{"compound": "KNaBaSnO4", "space_group": "P-1", "method": "MACE-MPA-0 (machine-learned potential)", "bulk elastic modulus [GPa]": 43}
{"compound": "Li4Mg4As3P", "space_group": "P-43m", "method": "MACE-MPA-0 (machine-learned potential)", "bulk elastic modulus [GPa]": 56}
{"compound": "cuprite (cuprous oxide)", "method": "optB88-vdW", "bulk elastic modulus [GPa]": 114, "measured": "bulk modulus 112 GPa (cuprite, simple cubic, quoted earlier experiment)"}
{"compound": "KNa2N9", "space_group": "C2/m", "method": "GGA-PBEsol", "bulk elastic modulus [GPa]": 23}
{"compound": "Y2HfB6", "space_group": "R-3m", "method": "GGA-PBEsol", "bulk elastic modulus [GPa]": 200}
{"compound": "Cd2Hg3Te5", "space_group": "R3m", "method": "PET-OMat-S+D3(BJ) (machine-learned potential)", "bulk elastic modulus [GPa]": 40}
{"compound": "TaNbVN3", "space_group": "Amm2", "method": "PET-OMAD-S (machine-learned potential)", "bulk elastic modulus [GPa]": 307}
{"compound": "Ca4SeS3", "space_group": "Pm-3m", "method": "PET-MAD-S 1.6+D3(BJ) (machine-learned potential)", "bulk elastic modulus [GPa]": 58}
{"compound": "MoPtNi", "space_group": "Imm2", "method": "PET-OMat-S (machine-learned potential)", "bulk elastic modulus [GPa]": 244}
{"compound": "MgPtMnO4", "space_group": "Imma", "method": "PET-OMat-S (machine-learned potential)", "bulk elastic modulus [GPa]": 131}
{"compound": "MnTaO4", "space_group": "C2/m", "method": "PET-OMat-S (machine-learned potential)", "bulk elastic modulus [GPa]": 147}
{"compound": "Sn2GeSi", "space_group": "R3m", "method": "PET-OMat-S+D3(BJ) (machine-learned potential)", "bulk elastic modulus [GPa]": 51}
{"compound": "Cd6TeSSe4", "space_group": "Cm", "method": "Stillinger-Weber (force field)", "bulk elastic modulus [GPa]": 52}
{"compound": "SnGe5Se2Te4", "space_group": "Cm", "method": "MACE-MPA-0 (machine-learned potential)", "bulk elastic modulus [GPa]": 28}
{"compound": "Cd4Se3S", "space_group": "P-43m", "method": "PBE+D4", "bulk elastic modulus [GPa]": 51}
{"compound": "HfSnS4", "space_group": "P21", "method": "PET-OMAD-S (machine-learned potential)", "bulk elastic modulus [GPa]": 79}
{"compound": "In4AlGaP6", "space_group": "P1", "method": "PET-OMAD-S (machine-learned potential)", "bulk elastic modulus [GPa]": 70}
{"compound": "magnesium zirconate", "space_group": "R-3", "method": "GGA-PBE", "bulk elastic modulus [GPa]": 144}
{"compound": "Fe3CoB2", "space_group": "Fmm2", "method": "MACE-MPA-0 (machine-learned potential)", "bulk elastic modulus [GPa]": 233}
{"compound": "TaW3Ag", "space_group": "Cm", "method": "PET-OMAD-S (machine-learned potential)", "bulk elastic modulus [GPa]": 240}
{"compound": "rock-salt zinc oxide", "method": "GGA-PBEsol", "bulk elastic modulus [GPa]": 174, "measured": "bulk modulus 202.5 GPa (powder, 300 K, high-pressure X-ray diffraction)"}
{"compound": "germanium selenide", "space_group": "R3m", "method": "rev-vdW-DF2", "bulk elastic modulus [GPa]": 39, "measured": "GeSe (Pnma): bulk modulus 37.9 GPa"}
{"compound": "Si5Ge2Sn3", "space_group": "R3m", "method": "MACE-MPA-0 (machine-learned potential)", "bulk elastic modulus [GPa]": 69}
{"compound": "Nb2MoN3", "space_group": "Cmcm", "method": "LDA", "bulk elastic modulus [GPa]": 370}